First-principles data

We ran r2SCAN+rVV10 on Au4 Bi5 Ge1 [C2/m, No. 12] and found that its colour parameter L* is 87, its a* is 0.00, its CIELAB b* is 3 and its chroma (C*ab) is 3.

We ran r2SCAN on CaPd7Ge2 [I4/mmm] and found that its minimum palladium–germanium bond distance d_min is 2.46 Å and its minimum calcium–palladium bond distance d_min is 2.87 Å.

We ran r2SCAN on Rh4CuGa3 [Pmmm] and found that its formation energy per atom is -0.60 eV atom⁻¹.

We ran r2SCAN+U on Br8 Pu2 Rb3 [C2/m, No. 12] and found that its 4p-projected electron count per Rb site in the occupied bands is 6.0, its centre of gravity of the occupied Rb 4p states with respect to the Fermi energy is -12.32 eV, its 6d-projected electron count per Pu site in the occupied bands is 1.5, its 5f-projected electron count per Pu site in the occupied bands is 5.6, its centre of gravity of the occupied Pu 5f states with respect to the Fermi energy is -1.39 eV and its 4p-projected electron count per Br site in the occupied bands is 5.5.

When Fr2 Pd3 S6 U1 [Fmmm, No. 69] is calculated with r2SCAN+rVV10, the valence band edge splitting ΔEv between spin channels is 0.84 eV and the width of the fully spin-polarized energy window above the CBM is 0.31 eV.

When Bi2 Ru1 Ti6 [P-62m, No. 189] is calculated with r2SCAN, the Ti 3d contribution to N(EF) in states per eV per Ti atom is 0.88, the Ru 4d contribution to N(EF) in states per eV per Ru atom is 0.50, the Bi 6s contribution to N(EF) in states per eV per Bi atom is 0.004 and the Bi 6p contribution to N(EF) in states per eV per Bi atom is 0.059.

When CaAg4Al2 [I4/mmm] is calculated with r2SCAN, the energy width ΔE of the hyperbolic window is 0.00 eV and the absorptive part ε2 of the interband dielectric function averaged from 800 to 2500 nm is 38.

When Cl6 Cs2 Li1 Lu1 [Fm-3m, No. 225] is calculated with r2SCAN+rVV10, the electron effective mass is 1.30 m₀.

When KV6O11 [P21] is calculated with r2SCAN+U, the K0 is 179 GPa.

When Ga3 In2 Ni1 Y3 [P-62m, No. 189] is calculated with r2SCAN, the 5p-projected electron count per In site in the occupied bands is 2.3, the centre of gravity of the occupied In 5p states with respect to the Fermi energy is -2.42 eV, the 4s-projected electron count per Ga site in the occupied bands is 1.1, the centre of gravity of the occupied Ga 4s states with respect to the Fermi energy is -6.72 eV, the 4p-projected electron count per Ga site in the occupied bands is 2.3 and the centre of gravity of the occupied Ga 4p states with respect to the Fermi energy is -3.10 eV.

We ran r2SCAN on Li2CaEuF8 [I-4] and found that its energy above the ground-state hull is 36 meV atom⁻¹, its energy of cohesion is 4.62 eV atom⁻¹ and its theoretical density is 4.10 g/cm3.

When Ba1 Ge7 P12 [R-3, No. 148] is calculated with r2SCAN, the 3p-projected electron count per P site in the occupied bands is 3.6 and the DOS-weighted average of E − E_VBM over occupied P 3p states is -3.47 eV.

When As1 B2 La3 Rh9 [P-3m1, No. 164] is calculated with r2SCAN, the R(450 nm) is 49 %, the R(550 nm) is 51 %, the R(633 nm) is 53 % and the R(650 nm) is 54 %.

We ran r2SCAN+rVV10 on C4H16Cl2N2O10 [P21/c] and found that its electron DOS mass mde is 0.86 m₀, its NC (300 K) is 2e+19 cm^-3, its energy difference between the first and second conduction bands is 0.24 eV, its mh is 50 m₀, its hole density-of-states effective mass is 22 m₀ and its effective DOS Nv (T = 300 K) is 2.6e+21 cm^-3.

When LiNbO3-type MgTiO3 [R3c, No. 161] is calculated with r2SCAN, the mean Mg Bader volume is 4.6 Å3, the mean Ti Bader volume is 7.0 Å3 and the mean O Bader volume is 13.1 Å3.

When rhombohedral GaMo4S8 is calculated with r2SCAN, the bandgap pressure coefficient αP is -15.4 meV/GPa, the theoretical band gap volume deformation potential is 1.50 eV, the theoretical derivative of the smallest direct gap with respect to ln V is 0.98 eV, the logarithmic derivative of the magnetic moment with respect to volume is 0.48 and the bulk modulus is 97.4 GPa.

When Ca3IrO6 [P21/c] is calculated with r2SCAN, the magnetic moment is 0.00 μB/atom.

When Co3 Zn1 Zr2 [R-3m, No. 166] is calculated with r2SCAN, the K0 is 137 GPa.

We ran r2SCAN+rVV10 on C12H10B2N2O2 [P21/c] and found that its minimum hydrogen–nitrogen bond distance d_min is 1.01 Å, its minimum carbon–hydrogen bond distance d_min is 1.08 Å, its minimum carbon–oxygen bond distance d_min is 1.37 Å, its minimum carbon–nitrogen bond distance d_min is 1.39 Å and its minimum boron–oxygen bond distance d_min is 1.42 Å.

We ran r2SCAN+rVV10 on alumohydrocalcite (CaAl2(CO3)2(OH)4·4H2O) and found that its me* at 10° from a is 0.60 m₀, its electron effective mass me* at 11° from the (001) normal is 0.63 m₀ and its electron effective mass m* along a direction tilted 4° from the reciprocal axis b* is 0.95 m₀.

We ran r2SCAN on Ag3 Mg1 Y4 [Pmmm, No. 47] and found that its Mg-site Vzz is -0.54 ×10²¹ V/m², its asymmetry parameter of the electric field gradient at Mg is 0.61, its Mg NQCC (absolute value) is 2.60 MHz and its highest nuclear quadrupole resonance frequency of magnesium is 0.734 MHz.

We ran r2SCAN+rVV10 on Se5 Sn5 Te1 [C2/m, No. 12] and found that its single-crystal elastic constant C46 is -0.2 GPa.

We ran r2SCAN on Zr2ZnSb3 [P-4m2] and found that its minimum zinc–antimony bond distance d_min is 2.80 Å and its minimum zirconium–antimony bond distance d_min is 2.95 Å.

We ran r2SCAN+U on Cr4 F11 O1 [P1, No. 1] and found that its electron DOS mass mde is 5.8 m₀, its NC (300 K) is 3.5e+20 cm^-3, its gap to the next-higher conduction band in the same spin channel is 1.38 eV, its spin splitting between the conduction band edges is 2.23 eV, its mh is 12 m₀ and its hole density-of-states effective mass is 13 m₀.

When Cu1 Ge2 Ta1 [P4/nmm, No. 129] is calculated with r2SCAN, the Cu NQCC (absolute value) is 11.6 MHz and the highest nuclear quadrupole resonance frequency of copper is 5.82 MHz.

When Al2 Ba3 S6 [C2/c, No. 15] is calculated with r2SCAN+rVV10 shifted to the HSE06 gap, the long-wavelength limit of the optical refractive index n∞ is 2.13, the electronic part of the relative permittivity (εel) is 4.53, the real part of the complex refractive index at 589 nm is 2.20, the birefringence Δn at long wavelengths is 0.052, the double refraction for 589 nm light is 0.059 and the Abbe coefficient is 22.

When Ba3 Mg1 O9 Pa2 [P-3m1, No. 164] is calculated with r2SCAN shifted to the HSE06 gap, the refractive index perpendicular to the c axis at 589 nm is 1.97 and the refractive index n in the crystallographic c direction at λ = 589 nm is 1.99.

When Cu1 K1 Se2 Te1 Zr1 [Cmcm, No. 63] is calculated with HSE06, the theoretical electronic band gap is 0.43 eV.

As measured, BeS (F-43m) has a bulk modulus of 105 GPa. When wurtzite BeS is calculated with r2SCAN, the bandgap pressure coefficient αP is -38.0 meV/GPa, the theoretical band gap volume deformation potential is 3.69 eV, the theoretical derivative of the smallest direct gap with respect to ln V is -0.26 eV and the bulk modulus is 97.1 GPa.

We ran r2SCAN on F6 Ga1 Nb1 [P312, No. 149] and found that its electron DOS mass mde is 16 m₀, its NC (300 K) is 1.6e+21 cm^-3, its energy difference between the first and second conduction bands is 0.01 eV, its mh is 1.8 m₀, its hole density-of-states effective mass is 1.8 m₀ and its effective DOS Nv (T = 300 K) is 5.9e+19 cm^-3.

We ran r2SCAN + SOC on K2 Mg2 Nb4 O13 [C2/m, No. 12] and found that its r2SCAN+SOC band gap is 3.44 eV.

We ran r2SCAN on F4 Rb1 [P1, No. 1] and found that its electron effective mass is 2.80 m₀.